Calculated properties

With the study of adsorption in HSE06+D4 (starting from r²SCAN+rVV10's structures), we obtain for the (001) surface plane of CuNiVO4 (space group Imma) (slab: large) an adsorption energy E_ads of CO calculated using HSE06 with the D4 dispersion correction of -0.66 eV.

With PET-OMat corrected by r²SCAN, by classical dynamics, we obtain for Ag14Sb12O37 (space group Imm2) an Ag diffusion activation energy E_a (pristine crystal, MD with a DFT-corrected MLIP) of 0.15 eV and a base-10 logarithm of the tracer self-diffusion coefficient of silver at 600 K with no defects introduced (value or upper bound) of -5.68 log₁₀ of cm²/s.

Calculations on Sr5Bi2Te2 (space group P21) with r²SCAN+rVV10 yield a magnetic moment of 0.00 Bohr magnetons per atom.

Calculations on Zn8Ge6IrTaO24 (space group P-1) with r²SCANh yield a magnetic moment of 0.00 Bohr magnetons per atom.

Calculations on the (10-12) surface plane of Zr2Mo3C5 (space group P63/mmc) with r²SCAN yield a surface energy γ of 2.56 J/m^2.

With r²SCAN, we obtain for Ta2V2C3 (space group C2/m) a mass density of 10.51 g/cm³, a formation energy with respect to competing phases of 2 meV per atom, a crystal binding energy relative to isolated atoms of 7.55 eV/atom and a N(E_F) of 0.50 per eV per atom.

Calculations on As4O6 (space group I-43m) with r²SCAN+rVV10 yield a formation energy per atom of -1.21 eV/atom. Experimentally, As2O3 (phase not stated) has a formation enthalpy of -157 kcal/mol (298 K).

With r²SCAN, we obtain for the (001) surface of Co5ZnAl4 (space group P4/mmm) a r²SCAN adsorption energy of O of -1.13 eV, a r²SCAN adsorption energy of N of -1.48 eV and a r²SCAN adsorption energy difference ΔE_N* − ΔE_O* of -0.35 eV.

Calculations on Li2Mg30Zn8O39 (space group P4/mmm) with r²SCAN yield a calculated minimum direct band gap of 2.20 eV.

Calculations on Ti3V2As3 (space group P63/mcm) with r²SCAN+rVV10 yield a bulk modulus K of 155 GPa.

Calculations on CaFeHfSb2(PO4)6 (space group R3) with r²SCAN+U yield a shear modulus of 44 GPa and a tensile modulus of 107 GPa.

Calculations on HfTaSi (space group I4/mmm) with RPA on RPBE's orbitals, for r²SCAN's lowest face yield a surface formation energy calculated within the random-phase approximation (RPA) of 2.25 J/m^2.

Calculations on NiMnO3 (space group C2/m) with HSE06 yield a calculated E_g of 2.54 eV. In the lab, NiMnO3 (rhombohedral, R-3) shows a band gap of 2.2 eV (nanostructure, UV-visible absorption).

With r²SCAN, we obtain for Hf3Pt3In2Sb (space group Imm2) a calculated E_g of 0.00 eV.

With r²SCAN, we obtain for Cs2GeSe3 (space group C2/m) a volume per atom of 38.8 Å³ per atom.

Calculations on the (110) surface plane of Li3La3Sb4 (space group I-43d) with r²SCAN yield a surface energy γ of 0.56 J/m^2.

With r²SCAN, we obtain for the (112) surface plane of ThSiS4 (space group I41/acd) a surface energy γ of 0.40 J/m^2.

Calculations on Sr4HfV3O12 (space group Pnnm) with r²SCAN+U yield a shear modulus of 99 GPa and a tensile modulus of 249 GPa.

With r²SCAN, we obtain for BaBiSbO6 (space group P312) a volume per atom of 16.6 Å³ per atom.

Calculations on ThC (space group P63/mmc) with the RPA on formation and cohesion (on r²SCAN's orbitals) yield a RPA-calculated E_form of -0.36 eV/atom. In experiments on ThC (Fm-3m), the formation enthalpy is -29.6 kcal/mol (single crystal, 298 K).

With r²SCAN, we obtain for CsSb4O6I (space group P6/mmm) a formation energy per atom of -1.44 eV/atom.

Calculations on Cu9Al (space group Amm2) with r²SCAN yield a magnetic moment of 0.00 Bohr magnetons per atom.

Calculations on CsTiTa2S6 (space group P-62m) with r²SCAN yield a formation energy per atom of -1.43 eV/atom.

Calculations on the (102) surface plane of Ti2ZnAl (space group P4/mmm) with PBEsol yield a surface energy γ of 1.94 J/m^2.